Simulation summary

ordered PbHf0.5Zr0.5O3 (Pmm2, #25) / SevenNet-0 (machine-learned potential) / volume 14.9 Å³ per atom
CoNiAl4 (R-3m, #166) / LDA / volume 14.4 Å³ per atom
ordered Ga0.5Al0.5N (P3m1, #156), uniaxial [0001] strain of -1% / MS2 / volume 11.1 Å³ per atom
Cd7Sn (P4/mmm) / r2SCAN / volume 22.6 Å³ per atom
wurtzite aluminum antimonide (P63mc, #186) / PBEsol / volume 29.3 Å³ per atom; vs experiment: AlSb (F-43m): volume 28.86 Å³/atom (diffraction)
SiGe (Pmma), at 6 GPa / PBEsol / volume 20.0 Å³ per atom
ordered Ga1.5Al0.5NP (Cmm2, #35), (001)-plane biaxial strain: +3.6% / MACE-MPA-0 (machine-learned potential) / volume 16.2 Å³ per atom
InGa2N3 (I-4m2, #119) / PBE / volume 13.3 Å³ per atom
Ba3Cd2Sb4 (C2/m, #12), uniaxial [010] strain of -1% / PBE / volume 35.9 Å³ per atom; vs experiment: unstrained Ba3Cd2Sb4 (C2/m): volume 34.31 Å³/atom (120 K, diffraction)
ordered TiSTe0.5Se0.5 (P3m1, #156) / PBE+D3(BJ) / volume 20.6 Å³ per atom
KLaHf2O6 (Fm-3m, #225), under an applied pressure of 6 GPa / r2SCAN+D3(BJ) / volume 13.4 Å³ per atom
PdPt2Co3O6 (C2/m, #12) / PBEsol / volume 10.1 Å³ per atom